First-principles data

Within HSE06, ClRbSnTe (Pmm2, orthorhombic) is found to have a theoretical least direct gap of 1.02 eV, a density of 4.29 g/cm³ and an energy above competing phases of 45 meV/atom. F4LaO2Ta (I4/m, tetragonal) was studied in HSE06, where its theoretical least direct gap equals 5.28 eV. O7P2Pb (R-3, rhombohedral) was studied in HSE06, where its theoretical least direct gap equals 4.46 eV. Within HSE06, double perovskite Br6Cs2NaSc (Fm-3m, cubic) is found to have a theoretical least direct gap of 4.54 eV. Within r²SCAN, Bi2O6Pb (P-31m, trigonal) is found to have a theoretical least direct gap of 1.31 eV. CdP2H6I2 (P21/c) was studied in r2SCAN+rVV10, where its theoretical least direct gap equals 3.24 eV. Within HSE06+D3, NaPbIO6 (P312) is found to have a theoretical least direct gap of 3.37 eV, a density of 6.12 g/cm³ and an energy above competing phases of 72 meV/atom. AlCuS4Zn2 (Pnma, orthorhombic) was studied in HSE06, where its theoretical least direct gap equals 3.21 eV. Within HSE06, BaBAsO5 (P3121) is found to have a theoretical least direct gap of 5.82 eV. Within HSE06, KSr2Br5 (I4/mcm) is found to have a theoretical least direct gap of 5.47 eV. Within r²SCAN, Cr3Li5O7 (P21/m, monoclinic) is found to have a theoretical least direct gap of 2.88 eV. Within r²SCAN, CsH3Li2O3 (P21/m, monoclinic) is found to have a theoretical least direct gap of 5.12 eV. LuNaO2 (I41/amd, tetragonal) was studied in HSE06, where its theoretical least direct gap equals 5.73 eV. Cd(OH)2·2H2O (C2/m) was studied in r2SCAN+rVV10, where its theoretical least direct gap equals 3.33 eV. Within HSE06, AsO5Sb (C2/c, monoclinic) is found to have a theoretical least direct gap of 4.09 eV. AuFO (C2/c, monoclinic) was studied in HSE06, where its theoretical least direct gap equals 2.60 eV. Ac2O6TiZn (Fm-3m, cubic) was studied in HSE06, where its theoretical least direct gap equals 4.92 eV. Within HSE06, F8Li2PbZr (I-4, tetragonal) is found to have a theoretical least direct gap of 6.80 eV. Within r²SCAN, Ba2LaO5Sc (Ima2, orthorhombic) is found to have a theoretical least direct gap of 3.05 eV. F9PbTa (C2/c, monoclinic) was studied in HSE06, where its theoretical least direct gap equals 2.78 eV. PbSi2O6 (C2/c) was studied in HSE06, where its theoretical least direct gap equals 3.28 eV. Within HSE06+D3, N3TaZn2 (Cmc21, orthorhombic) is found to have a theoretical least direct gap of 3.64 eV, a density of 7.93 g/cm³ and an energy above competing phases of -53 meV/atom. F6PbSn (R-3, rhombohedral) was studied in HSE06, where its theoretical least direct gap equals 7.07 eV and its theoretical band gap with spin-orbit coupling equals 6.34 eV. gallium oxide hydroxide (P212121, orthorhombic) was studied in HSE06, where its theoretical least direct gap equals 5.35 eV. In the lab, GaO(OH) (Pnma) shows a band gap of 4.9 eV (nanostructure, UV-vis absorption).